Simulation summary

| formula | space group | case | theory | remark | result | lab value |
|---|---|---|---|---|---|---|
| ScCdInO4 | R3m | - | MACE-MPA-0+D3(BJ) (machine-learned potential) | - | G_Hill 32.63 GPa; polycrystalline Young's modulus (Hill) 90.55 GPa; elastic stiffness constant C11 199.8 GPa; elastic stiffness constant C12 126.0 GPa; elastic stiffness constant C13 85.22 GPa; elastic stiffness constant C33 215.6 GPa | - |
| rutile HfO₂ | P4₂/mnm, #136 | - | DFT (LDA) | - | G_Hill 107.7 GPa; polycrystalline Young's modulus (Hill) 281.6 GPa; elastic stiffness constant C11 296.2 GPa; elastic stiffness constant C12 220.0 GPa; elastic stiffness constant C13 170.0 GPa | HfO2 (P21/c): shear modulus = 109.2 GPa (powder, sonic resonance at room temperature), Young's modulus = 283.6 GPa (powder, sonic resonance at room temperature) |
| Cs₃Ti₂CrF₁₂ | Amm2, #38 | - | PET-OMat-S (machine-learned potential) | - | G_Hill 12.27 GPa; polycrystalline Young's modulus (Hill) 31.24 GPa | - |
| Ta₂NbMoP₄ | Pmm2, #25 | - | PET-OMAD-S (machine-learned potential) | - | G_Hill 111.2 GPa; polycrystalline Young's modulus (Hill) 280.9 GPa; isotropic Poisson ratio (VRH) 0.262; longitudinal sound velocity v_l (polycrystalline) 6.102 km s⁻¹; transverse elastic wave velocity in the polycrystal 3.464 km s⁻¹; Debye temperature from elastic constants 463.9 K | - |
| ScInO₃ | R3c, #161 | - | CHGNet 0.3.0 (machine-learned potential) | - | G_Hill 54.33 GPa; polycrystalline Young's modulus (Hill) 144.3 GPa; elastic stiffness constant C11 229.1 GPa; elastic stiffness constant C12 119.1 GPa; elastic stiffness constant C13 100.3 GPa; elastic stiffness constant C33 177.1 GPa | - |
| Cu | - | - | GFN1-xTB (tight binding) | - | G_Hill 18.56 GPa; polycrystalline Young's modulus (Hill) 51.28 GPa; elastic stiffness constant C11 87.62 GPa; elastic stiffness constant C12 64.34 GPa; elastic stiffness constant C44 25.39 GPa; isotropic Poisson ratio (VRH) 0.382 | shear modulus = 45 GPa (291 K), Young's modulus = 129.8 GPa (isotropic), C11 = 168.3 GPa (single crystal, 298 K), C12 = 121.6 GPa (fcc, 300 K, resonant ultrasound spectroscopy), C44 = 75.4 GPa (at room temperature, by averaging published measurements, on single crystals), Poisson's ratio = 0.35 (fcc) |
| NbMoN₂ | P6̄m2, #187 | - | MACE-MPA-0 (machine-learned potential) | - | G_Hill 177.7 GPa; polycrystalline Young's modulus (Hill) 467.8 GPa; elastic stiffness constant C11 645.7 GPa; elastic stiffness constant C12 289.5 GPa; elastic stiffness constant C13 268.9 GPa; elastic stiffness constant C33 901.2 GPa | - |
| NaLaBiI | P4/mmm, #123 | - | DFT-r2SCAN | - | G_Hill 20.12 GPa; polycrystalline Young's modulus (Hill) 50.71 GPa; elastic stiffness constant C11 67.69 GPa; elastic stiffness constant C12 37.30 GPa; elastic stiffness constant C13 11.23 GPa | - |
| Ga₃PAs₂ | P3m1, #156 | on the lattice of In3PAs2 | PET-MAD-S 1.6 (machine-learned potential) | - | G_Hill 31.89 GPa; polycrystalline Young's modulus (Hill) 66.97 GPa; elastic stiffness constant C11 68.81 GPa; elastic stiffness constant C12 4.15 GPa; elastic stiffness constant C13 1.44 GPa; elastic stiffness constant C33 71.55 GPa | - |
| HfS₂ | I4̄2d, #122 | - | DFT (LDA) | - | G_Hill 8.57 GPa; polycrystalline Young's modulus (Hill) 22.57 GPa; total energy relative to the octahedrally coordinated 1T polytype 451.0 meV per atom; isotropic Poisson ratio (VRH) 0.317; longitudinal sound velocity v_l (polycrystalline) 2.456 km s⁻¹ | - |
| CdZn2S3 | P3m1 | - | PET-OMAD-S (machine-learned potential) | - | G_Hill 26.62 GPa; polycrystalline Young's modulus (Hill) 70.75 GPa; elastic stiffness constant C11 108.0 GPa; elastic stiffness constant C12 48.17 GPa; elastic stiffness constant C13 44.71 GPa; elastic stiffness constant C33 129.7 GPa | - |
| Cd5Se4Te | I-4m2 | - | PET-OMat-S+D3(BJ) (machine-learned potential) | - | G_Hill 13.74 GPa; polycrystalline Young's modulus (Hill) 37.60 GPa; elastic stiffness constant C11 71.55 GPa; elastic stiffness constant C12 29.90 GPa; elastic stiffness constant C13 42.32 GPa; elastic stiffness constant C33 57.19 GPa | - |
| In₃GaN₃Sb | Pmm2, #25 | - | MACE-MPA-0 (machine-learned potential) | - | G_Hill 31.82 GPa; polycrystalline Young's modulus (Hill) 84.83 GPa | - |
| CdMn₃Se₄ | P3m1, #156 | - | MACE-MPA-0 (machine-learned potential) | - | G_Hill 13.39 GPa; polycrystalline Young's modulus (Hill) 36.32 GPa; elastic stiffness constant C11 64.48 GPa; elastic stiffness constant C12 37.00 GPa; elastic stiffness constant C13 30.17 GPa; elastic stiffness constant C33 57.33 GPa | - |
| γ-CuBr | F4̄3m, #216 | - | DFT-PBEsol | - | G_Hill 12.63 GPa; polycrystalline Young's modulus (Hill) 35.17 GPa; elastic stiffness constant C44 18.98 GPa; transverse elastic wave velocity in the polycrystal 1.521 km s⁻¹; Debye temperature from elastic constants 183.3 K | C44 = 14.7 GPa, Debye temperature = 207 K (300 K) |
| ordered Sc₀.₈Al₀.₂N | I4/mmm, #139 | - | PET-MAD-S 1.6+D3(BJ) (machine-learned potential) | - | G_Hill 179.5 GPa; polycrystalline Young's modulus (Hill) 418.9 GPa; elastic stiffness constant C11 452.0 GPa; elastic stiffness constant C12 69.68 GPa; elastic stiffness constant C13 101.5 GPa; elastic stiffness constant C33 436.6 GPa | - |
| Si | - | at 8 GPa | DFT-PBEsol | - | G_Hill 62.13 GPa; polycrystalline Young's modulus (Hill) 160.1 GPa; elastic stiffness constant C11 187.5 GPa; elastic stiffness constant C12 95.15 GPa; elastic stiffness constant C44 75.78 GPa | Si (Fd-3m) at ambient pressure: shear modulus = 66.2 GPa, Young's modulus = 160 GPa (298 K), C11 = 167 GPa; Si (diamond, Fd-3m) at ambient pressure: C12 = 63.9 GPa (300 K), C44 = 79.6 GPa (single crystal, pure) |
| BaCdSnH₂ | P3m1, #156 | - | DFT-PBEsol | doubtful: differences from other cells or methods may come from unequal k-meshes, smearings or other settings | G_Hill 31.55 GPa; polycrystalline Young's modulus (Hill) 74.52 GPa; elastic stiffness constant C11 104.4 GPa; elastic stiffness constant C12 27.32 GPa; elastic stiffness constant C13 19.55 GPa; elastic stiffness constant C33 43.10 GPa | - |
| ordered PtGe₀.₂₅Si₀.₇₅ | Cmc2₁, #36 | - | PET-OMAD-S (machine-learned potential) | - | G_Hill 60.96 GPa; polycrystalline Young's modulus (Hill) 164.3 GPa; isotropic Poisson ratio (VRH) 0.348; longitudinal sound velocity v_l (polycrystalline) 4.517 km s⁻¹; transverse elastic wave velocity in the polycrystal 2.182 km s⁻¹; Debye temperature from elastic constants 294.8 K | - |
| ordered Mg₀.₅Zn₀.₅Se | Cm, #8 | - | MACE-MPA-0 (machine-learned potential) | - | G_Hill 19.61 GPa; polycrystalline Young's modulus (Hill) 51.94 GPa; isotropic Poisson ratio (VRH) 0.324; longitudinal sound velocity v_l (polycrystalline) 4.327 km s⁻¹; transverse elastic wave velocity in the polycrystal 2.206 km s⁻¹; Debye temperature from elastic constants 250.0 K | - |
| Pt₆ZnAl | P4/mmm, #123 | - | MACE-MPA-0 (machine-learned potential) | - | G_Hill 73.47 GPa; polycrystalline Young's modulus (Hill) 197.9 GPa; elastic stiffness constant C11 331.5 GPa; elastic stiffness constant C12 128.4 GPa; elastic stiffness constant C13 185.6 GPa; elastic stiffness constant C33 274.3 GPa | - |
| Ga2AlP2As | P3m1 | - | MACE-MPA-0 (machine-learned potential) | - | G_Hill 40.21 GPa; polycrystalline Young's modulus (Hill) 103.7 GPa; elastic stiffness constant C11 143.4 GPa; elastic stiffness constant C12 57.44 GPa; elastic stiffness constant C13 45.66 GPa; elastic stiffness constant C33 154.5 GPa | - |
| ZrS3 | P21/m | - | PBE+D3(BJ) | - | G_Hill 25.85 GPa; polycrystalline Young's modulus (Hill) 64.70 GPa; isotropic Poisson ratio (VRH) 0.251 | - |
| Fe4PtNi3 | I4/mmm | - | PET-OMat-S (machine-learned potential) | - | G_Hill 91.81 GPa; polycrystalline Young's modulus (Hill) 233.6 GPa; elastic stiffness constant C11 325.8 GPa; elastic stiffness constant C12 29.75 GPa; elastic stiffness constant C13 135.6 GPa; elastic stiffness constant C33 299.8 GPa | - |